Calculated properties

Calculations on strontium peroxide (I4/mmm, #139) with r2SCAN+rVV10 yield a mean atomic volume of 13.7 Å^3/atom. Measurements on it find a volume of 13.76 Å³/atom (diffraction). Calculations on Ag3AsSe4 (Pmn21) with r2SCAN+rVV10 yield a hydrogenic donor ionization energy ED of 10.6 meV, an effective donor Bohr radius aD of 51.8 Å and a static dielectric constant for point-charge screening of 13.1. With DFT-r2SCAN, we obtain for Hf6Pb2Si (P-62m, #189) a shear modulus of 65 GPa and an elastic modulus of 164 GPa. With DFT-r2SCAN, we obtain for V5S4 (I4/m) a heat of formation of -1.08 eV atom⁻¹. Calculations on the (010) face of AsCu8 (Cmcm, #63) with RPBE yield an Ead of O using RPBE of 0.92 eV. Calculations on Ag2CdGeSe2Te2 (C2, #5) with DFT-r2SCAN yield a heat of formation of -0.28 eV atom⁻¹. With r2SCAN+rVV10, we obtain for the (110) face of As6Ca5Ga2 (Pbam, #55) (remark: may be polar) a γ_surf of 0.92 J m-2. Calculations on CN2Zr3 (P-3m1, #164) with DFT-r2SCAN yield a calculated band gap of 0.00 eV. With DFT-HSE06, we obtain for LSO (lutetium oxyorthosilicate) a heat of formation of -3.47 eV atom⁻¹. Calculations on a Bi-for-Sn substitution in BeP2Sn (I-42d, #122) with r2SCAN, against HSE06's band edges yield a depth of the donor charge transition level from the CBM of 0.90 eV, an acceptor CTL w.r.t. VBM of 1.27 eV and a trap depth of the deepest defect level, relative to the nearest band edge of 0.75 eV. With PET-MAD, on structures that it relaxed and DFT didn't, we obtain for the (101) face of Ga4Ti2Zr (I4/mmm, #139) (remark: on (101), with the saddle 0.15 eV below the gas) a N2 dissociation barrier starting from the gas-phase molecule, with energies and relaxed structures from a machine-learned interatomic potential of 0.00 eV. With DFT-r2SCAN, we obtain for the (211) face of beta-AuTi3 a work function of 3.73 eV. Calculations on Zr6RhTe2 (P-62m) with DFT-r2SCAN yield a heat of formation of -0.73 eV atom⁻¹. Calculations on Pb7Ni8AlI8O48 (P1) with DFT-HSE06 yield a calculated band gap of 1.78 eV. With DFT-r2SCAN, we obtain for the (02-21) surface of V6MnGa (R-3m) a γ_surf of 2.59 J m-2. With the study of adsorption in HSE06+D4 (starting from r2SCAN+rVV10's structures), we obtain for the (0001) face of BiGeTe3 (R-3, #148) (slab: large) a HSE06-D4 adsorption energy of CO of -0.11 eV. With r2SCAN, against HSE06's band edges, we obtain for interstitial H in In3AlO6 (R-3) a formation energy of H_i⁺ at the VBM relative to H2 gas of -1.59 eV. With derived from HSE06, and from the study of doping limits (r2SCAN+rVV10, against HSE06's band edges), we obtain for CaAl2Si2-type As2BaMg2 an energy span from the hole-doping limit to the electron-doping limit of 2.42 eV. With DFT-r2SCAN, we obtain for Ga4Mn3 (C2/m, #12) a calculated band gap of 0.00 eV. Calculations on FeOCl-type zirconium nitride iodide with r2SCAN+D4 yield a shear modulus of 26 GPa and an elastic modulus of 62 GPa. With DFT-r2SCAN, we obtain for Ca8Nb7O32Ta (P1, #1) a shear modulus of 39 GPa and an elastic modulus of 103 GPa. With DFT-HSE06, we obtain for Ag16Ge7O20(CO4) (P1) a heat of formation of -0.84 eV atom⁻¹. With DFT-r2SCAN, we obtain for Ho2NiSi3 (Fmmm, #69) (remark: 4f moments left out) a total magnetic moment per atom of 0.00 Bohr magnetons per atom. Calculations on a neutral Mg vacancy in Mg2SeS (P-4m2) (Mg-rich) with r2SCAN+rVV10 yield a defect formation energy of 6.00 eV.